Calculations on orthorhombic NiCoZrHf (space group No. 38) with SevenNet-0 (machine-learned potential) yield a formation energy per atom of -0.44 eV/atom. Calculations on A15 Mo3Ge with DFT (PBEsol) yield a D(E) averaged from about 0.4 eV below to about 0.4 eV above E_F of 0.489 states/eV per atom. With hybrid DFT (HSE06), we obtain for orthorhombic Cu2LaCaSi2Ge2 (space group No. 38) (superlattice with a 1 + 1 repeat) a computed energy gap of 0.00 eV. Calculations on monoclinic AgCuC4N6 (space group No. 12) (superlattice with a 1 + 1 repeat) with HSE06+D3 yield an average distance between Cu and its 2 nearest neighbours of 1.809 Å and an average distance between Ag and its 2 nearest neighbours of 2.036 Å. With hybrid DFT (HSE06), we obtain for Zr2SnPt (space group Amm2) (1 + 1 superlattice) (remark: doubtful: it includes the strain energy of another functional's geometry) a formation energy per atom of -0.81 eV/atom. With DFT (r2SCAN), we obtain for L10 IrTi a crystal density of 13.36 g/cm³, an average nearest-neighbor distance of 2.706 Å, an a-axis lattice constant of 2.924 Å, a c lattice constant of 3.491 Å and an average distance between Ti and its 12 nearest neighbours of 2.778 Å. In the lab, it shows a = 2.948, c = 3.499 Å (diffraction). With PET-OMAD-S (machine-learned potential), we obtain for tetragonal InCuBr4 (space group No. 82) a volume per atom of 30.9 Å³/atom. With v2-sregTM, we obtain for rhombohedral vanadium diselenide (VSe2) (space group No. 160) (remark: doubtful: the average over energy may be far from the value at the Fermi level itself, and can even change the other way) a D(E) averaged from about 0.4 eV below to about 0.4 eV above E_F of 0.496 states/eV per atom. With DFT (r2SCAN), we obtain for LaYOs4 (space group Pmma) (2 + 2 superlattice) a volume per atom of 18.6 Å³/atom. Calculations on cubic Cd3Y (space group No. 225) with hybrid DFT (HSE06) yield a computed energy gap of 0.00 eV. With EAM (force field), we obtain for tetragonal AlPtW (space group No. 129) a C44 of 56.13 GPa, an ω_max(Γ) of the simulation cell of 279.4 cm-1, a Poisson's ratio (Voigt–Reuss–Hill average) of 0.373, a longitudinal acoustic velocity (polycrystalline average) of 3.625 km/s, a shear sound speed (polycrystalline) of 1.633 km/s and a Θ_D (elastic) of 217.6 K. With SevenNet-l3i5 (machine-learned potential), we obtain for monoclinic AuAgSr4O4F2 (space group No. 12) a Θ_D (elastic) of 212.5 K.